Calculated properties

HfV₃N₄ (P4/mmm) by SevenNet-l3i5 (machine-learned potential) (remark: without LO-TO splitting) -> maximum zone-center phonon frequency (no LO-TO splitting) 634 cm-1
HfSnSi₂O₈ (I4̄m2), -3.6% biaxial strain in the (001) plane, other dimensions held by GGA-PBE (remark: without LO-TO splitting) -> maximum zone-center phonon frequency (no LO-TO splitting) 1071 cm-1
CaPd₂PAs (P4mm) by SevenNet-l3i5 (machine-learned potential) (remark: without LO-TO splitting) -> maximum zone-center phonon frequency (no LO-TO splitting) 329 cm-1
B4 MgO by GGA-PBEsol (remark: without LO-TO splitting) -> maximum zone-center phonon frequency (no LO-TO splitting) 526 cm-1; vs experiment: MgO (rocksalt, Fm-3m): highest zone-centre phonon = 401 cm⁻¹ (powder, IR absorption)
zinc blende AlP, -1.6% biaxial strain in the (001) plane by PBEsol+D3(BJ) (remark: without LO-TO splitting) -> maximum zone-center phonon frequency (no LO-TO splitting) 459 cm-1; vs experiment: unstrained AlP (zincblende, F-43m): zone-centre TO phonon = 54.62 meV (300 K)
Mn₂SiO₄ (Fd3̄m) by PET-OMat-S (machine-learned potential) (remark: not the ground state; without LO-TO splitting) -> maximum zone-center phonon frequency (no LO-TO splitting) 781 cm-1
NbSiC₂ (P3m1) by PET-OMat-S (machine-learned potential) (remark: without LO-TO splitting) -> maximum zone-center phonon frequency (no LO-TO splitting) 778 cm-1
Ge₃Si (P6₃mc) by GGA-PBE (remark: without LO-TO splitting) -> maximum zone-center phonon frequency (no LO-TO splitting) 385 cm-1